First-principles data

When Cs3Bi2Br9 (P-3m1) (on the r2SCAN+rVV10 structure) is calculated with QSGW, the theoretical least direct gap is 4.74 eV. When Cs3Bi2Br9 (P-3m1) is measured, the optical gap is 2.84 eV (at the exciton peak, at room temperature, by spectroscopic ellipsometry, on a single crystal).
When Ni3Sn-type LaAl3 (P63/mmc) is calculated with r2SCAN meta-GGA, the volume is 22 Å³/atom.
We ran HSE06 hybrid DFT on calcite-type ZnCO3 and found that its theoretical band gap is 5.8 eV.
We ran r2SCAN meta-GGA on rock-salt EuSe (Fm-3m) and found that its bulk modulus is 48 GPa. Experimentally, EuSe (Fm-3m) has a bulk modulus of 48 GPa (cubic).
When the Mg-Pb compound Mg2Pb (Fm-3m) is calculated with revPBE+D3, the longitudinal speed of sound is 3.78 km/s, the transverse speed of sound is 2.24 km/s and the Debye temperature is 249 K. In the lab, it shows a Debye temperature of 274 K.
When YbP (Fm-3m) is calculated with AM05, the lattice constant a is 5.518 Å. In experiments on YbP (Fm-3m), a = 5.554 Å (NaCl type).
We ran QSGW on CsCl-type CsI (Pm-3m) (on the r2SCAN+rVV10 structure) and found that its theoretical band gap is 7.0 eV. Measurements on it find a band gap of 6.4 eV.
We ran r2SCAN0 on BiVO2(SeO3)2 (P21/c) and found that its theoretical least direct gap is 4.85 eV.
We ran PBE0 on rock-salt LiCl and found that its elastic constant C33 is 56.4 GPa, its elastic constant C44 is 26.7 GPa and its elastic constant C66 is 26.7 GPa. In the lab, it shows a C44 of 24.6 GPa (NaCl structure, single crystal, 298 K, adiabatic, ultrasonic).
When KI (Fm-3m) is calculated with revPBE, the static dielectric constant is 7. Experimentally, KI (Fm-3m) has a static permittivity of 5 (298 K, at 94 GHz).
We ran HSE06 hybrid DFT on monazite NdPO4 and found that its electronic permittivity is 3.17.
We ran PBE+D3 on BeBr2 (beryllium bromide) (Ibam) and found that its volume is 26 Å³/atom. As measured, it has a volume of 26.77 Å³/atom (diffraction).